Crystal; Space group; Case; Theory; Remark; Result; experiment
AlCu2Pt2; I4/mmm, #139; on the lattice of Co2Cu2Al; DFT (r2SCAN); doubtful: it relaxed to a cell whose proportions differ from the given one's by over 8%; lowest ω_opt(Γ) (< 0 if imaginary) 98.96 cm^-1; -
Al3Sc2GaN6; P3m1, #156; -; DFT (r2SCAN); -; K0 244 GPa; -
AlPbO3; P-31m; -1% uniaxial strain along [11-20]; AM05; -; calculated direct gap Eg,dir 0.382 eV; -
RbNbSe3; Cmc21; -; DFT (r2SCAN); doubtful: so small a gap may close between the k-points; calculated band gap 0.09 eV; -
SnSiGe3; C2/m; -; hybrid DFT (HSE06); -; E_f 0.05 eV/atom; -
Ti3C2N; P-3m1, #164; on the lattice of Zr3C2N; DFT (r2SCAN); -; "DOS within ~0.2 eV of EF 0.296 states/eV per atom; direction-averaged Drude plasma frequency 3.984 eV; basal-plane Drude plasma energy ħω_p 4.387 eV; bare c-axis plasma frequency ωp,c 3.019 eV; product of resistivity and electron mean free path, averaged over directions 16.28 10⁻¹⁶ Ω m²; basal-plane resistivity scaling figure of merit (ρ0λ) 13.48 10⁻¹⁶ Ω m²"; -
HfTiZrN3; Imm2, #44; on the lattice of ZrTiNbN3; DFT (LDA); -; DOS within ~0.2 eV of EF 0.368 states/eV per atom; -
CoPd3; P4/mmm; +1% biaxial strain in the (001) plane; PBEsol+DMFT; -; calculated band gap 0.00 eV; -
TeO3; R-3c; at 6 GPa; DFT (r2SCAN); -; "VRH shear modulus G 125.3 GPa; VRH Young's modulus 292.0 GPa; C11 271.9 GPa; C12 5.05 GPa; C13 120.3 GPa; C33 345.4 GPa"; -
InAl4P4As; R3m; -; DFT (PBEsol); -; electron effective mass 0.33 m0; -
Ti5ZrN6; P4/mmm, #123; -; hybrid DFT (HSE06); -; E_f -1.80 eV/atom; -
B20 nickel monosilicide; -; -; PET-MAD-S 1.6 (machine-learned potential); without LO-TO splitting; top zone-centre optical mode 384 cm^-1; NiSi (Pnma): highest zone-centre phonon = 398 cm⁻¹ (film, Raman scattering at room temperature)